Computed values

compound  space group  case  theory  remark  result  experimental value
rock-salt GdN(0 0 1) surface  -  12.2 Å thick film  DFT-PBEsol  -  largest spin moment on one atom 6.915 μB  -
In5P2AsSb2  Cm  neutral In vacancy (next to 1 P and 3 Sb), 30-atom cell  r2SCAN+D3(BJ)  doubtful: the moment doesn't fit the electron count, so bands are partly filled on this k-mesh  net spin moment of the cell 0.778 μB; largest spin moment on one atom 0.259 μB  -
Fe4RhCo3  P4/mmm  neutral cobalt-site vacancy (site 3 of 3), 32-atom supercell  DFT-PBEsol  -  mean outward shift of the defect site's first shell of neighbours -0.071 Å; largest shift of a host atom 0.071 Å  -
ZrS2  -  neutral Zr vacancy in a sheet, 36-atom cell  DFT-PBE  -  electron affinity 5.23 eV  -
GaBAl4N6  Cm  -  DFT-PBE  -  mean electronic relative permittivity 4.896  -
ordered SnSe0.5S1.5  -  neutral selenium-site vacancy in a sheet, 36-atom supercell  DFT-PBEsol  doubtful: the cell's symmetry or starting geometry may have kept it from a lower structure  net spin moment of the cell 0.000 μB; largest spin moment on one atom 0.000 μB  -
ordered MgS0.5Se0.5(11-20) surface  R-3m  9.4 Å thick film  MACE-MPA-0 (machine-learned potential)  -  surface energy 0.67 J/m²  -
HfTa3C4  R-3m  carbon-site phosphorus (next to 2 Hf and 4 Ta), +3% (111) epitaxial strain, dopant fraction 1/16  DFT-PBE  -  density of states within about 0.4 eV of the Fermi level 0.321 states/eV per atom  -
MgMn6Sn6  P6/mmm  -  DFT-PBEsol  -  net moment 1.02 μB per atom  -
TiTaAl4  Amm2  -  PET-MAD-S 1.6 (machine-learned potential)  -  energy of formation -0.39 eV per atom  -
rock-salt MgS(1 1 0) surface  Fm-3m  11.0 Å thick film  HSE06@PBE  -  ionization potential 5.80 eV  -
RuCoSi2Sb2  R3m  -  SevenNet-l3i5 (machine-learned potential)  -  lowest optical phonon at the zone centre (negative if imaginary) 75.69 cm⁻¹  -
orthorhombic GeS  Pnma  sheet, 2 layers  rev-vdW-DF2  -  electron affinity 3.70 eV  GeS (Pnma): electron affinity 4.11 eV (photoemission ionisation energy minus band gap)
TaW2N3  P-62m  -  DFT-PBEsol  -  energy of formation -0.66 eV per atom  -
CaLaCd2  Fm-3m  -  DFT-r2SCAN  -  density of states within about 0.4 eV of the Fermi level 0.635 states/eV per atom  -
Bi2O2Se  I4/mmm  selenium-site bromine, 1 out of 5  DFT-PBE  -  lattice constant a 3.978 Å; lattice constant c 12.27 Å; mean distance from the doped site to its 20 nearest neighbours 3.620 Å; change in volume per atom 1.479 %  -
ordered Al0.5Ga0.5P  P-4m2  neutral aluminum antisite on the gallium site (site 1 of 2), 24-atom supercell  DFT-PBE  -  theoretical gap between filled and empty levels 1.584 eV  -
MnC2O6  P21/c  -  r2SCAN+rVV10  -  net moment 0.33 μB per atom  -
cubic TaC(0 0 1) surface  -  11.2 Å thick film  MS2  -  density of states within about 0.2 eV of the Fermi level 0.323 states/eV per atom  -
FeSb2(0 0 1) surface  Pnnm  4.7 Å thick film  DFT-r2SCAN  doubtful  work function 4.46 eV  -
NbWSe4  Pmmn  neutral niobium-site vacancy, 24-atom supercell  PBE+D3(BJ)  -  density of states within about 0.4 eV of the Fermi level 0.571 states/eV per atom  -
orthorhombic NiSi(1 0 0) surface  Pnma  5.1 Å thick film  DFT-PBEsol  -  surface energy 2.41 J/m²  -
ordered NbAs0.5P0.5  Pc  -  DFT-PBE  -  volume 16.9 Å³ per atom  -
PbZnSeTe  R3m  -  HSE06@PBE  -  theoretical widest gap near the Fermi level 0.979 eV; theoretical gap between filled and empty levels 0.979 eV  -
ordered Si2.5Ge0.5C2  Cm  -  DFT-PBE  -  lattice constant a 5.595 Å; lattice constant b 16.56 Å; lattice constant c 3.160 Å  -
rock-salt ZrC  -  zirconium-site tantalum, 12.5% Ta-doped  DFT-PBEsol  -  lattice constant a 4.639 Å; mean distance from the doped site to its 6 nearest neighbours 2.271 Å; change in volume per atom -2.097 %  -
H2Cd2O2BrCl(11-20) surface  P3m1  9.2 Å thick film  DFT-HSE06  -  electron affinity 3.60 eV  -
ThRu2B2(0 0 1) surface  Fddd  5.0 Å thick film  DFT-PBEsol  -  density of states within about 0.2 eV of the Fermi level 0.368 states/eV per atom  -
TaMo3S6Se2  Pm  -  GFN1-xTB (tight binding)  -  density of states within about 0.4 eV of the Fermi level 0.302 states/eV per atom  -
TiTaAlC  P63mc  neutral titanium-site vacancy, 32-atom supercell  r2SCAN+D3(BJ)-ATM  -  density of states within about 0.4 eV of the Fermi level 0.334 states/eV per atom  -
ordered Zn0.5Cd0.5Al2Se4  C2  -  DFT-r2SCAN  -  density 4.339 g/cm³; mean distance to the nearest neighbour 2.419 Å; lattice constant a 8.032 Å; lattice constant b 10.87 Å; lattice constant c 8.044 Å; β of the conventional cell 90.04 °  -
TiSiCO6  P2  -  DFT-PBE  -  mean electron mass 2.61 electron masses  -